Computed values

ZnCd3S3Se (space group R3m), +2.4% biaxial strain in the (10-10) plane | PBEsol | lowest optical phonon at the zone centre (negative if imaginary) 51.55 cm⁻¹
gamma-SnF2, +1.5% uniaxial strain along [001] | PBEsol | lattice constant a 5.031 Å | lattice constant c 8.305 Å | density 4.951 g/cm³ | mean distance to the nearest neighbour 2.124 Å | shortest distance from F to its first shell of neighbours 2.124 Å | longest distance from F to its first shell of neighbours 2.319 Å [experiment: unstrained SnF2 (monoclinic, C2/c): density 4.87 g/cm³ (293 K)]
ZrHfS2Se2, 2D form, +3% biaxial strain in its plane | PBE | calculated band gap 1.0 eV
FeSi (space group C2/m) | revPBE | net magnetic moment 0.6 μB per atom [experiment: FeSi (phase not stated): saturation moment per atom 0.1 μB (5 K, disordered alloy, per Fe atom, magnetisation measurements)]
TiV4Si3 (space group I4/mcm), +2.4% biaxial strain in the (001) plane | LDA | volume 13 Å³ per atom
SnPbBr6 (space group P312) | SevenNet-l3i5+D3(BJ) (machine-learned potential) | volume 35 Å³ per atom
B2Al2Sb3As (space group R3m) | PBEsol (remark: doubtful: it includes the strain energy of another functional's geometry) | formation energy 0.3 eV per atom
Al5P2As3 (space group I-4m2) | PBEsol | lattice constant a 3.958 Å | lattice constant c 27.96 Å | density 3.197 g/cm³ | mean distance to the nearest neighbour 2.412 Å | shortest distance from P to its first shell of neighbours 2.389 Å | longest distance from P to its first shell of neighbours 2.389 Å
Mo2Se3Te (space group P-3m1), P-3m1 order with 24% unlike pairs | LDA (remark: doubtful: the gap is so narrow that the bands may be inverted) | mean electron effective mass 0.57 electron masses
In2NP (space group P3m1), -0.8% biaxial strain in the (10-10) plane | r2SCAN | lattice constant c 6.326 Å | density 5.640 g/cm³ | mean distance to the nearest neighbour 2.268 Å | shortest distance from N to its first shell of neighbours 2.166 Å | longest distance from N to its first shell of neighbours 2.301 Å | strain normal to the (10-10) plane 0.743 %
WTiO5 (space group Amm2), -1.2% biaxial strain in the (010) plane | PBEsol+U | calculated band gap 0.0 eV
Zn3PSb (space group Pmm2), +2.4% biaxial strain in the (001) plane | LDA (remark: doubtful) | energy relative to the unstrained cell 6.872 meV/atom
Al2LuLaO6 (space group Fm-3m) | WC | calculated smallest direct gap 3.216 eV
Lu2O3 (space group Ia-3) | PW91 | volume 14 Å³ per atom [experiment: volume 14.04 Å³/atom (diffraction)]
Ge3C5 (space group Cm) | optB88-vdW (remark: doubtful) | hole mass (harmonic mean over directions) 0.373 m_e
Al2PtRh (space group P4/mmm) | PBE | lowest optical phonon at the zone centre (negative if imaginary) 95.65 cm⁻¹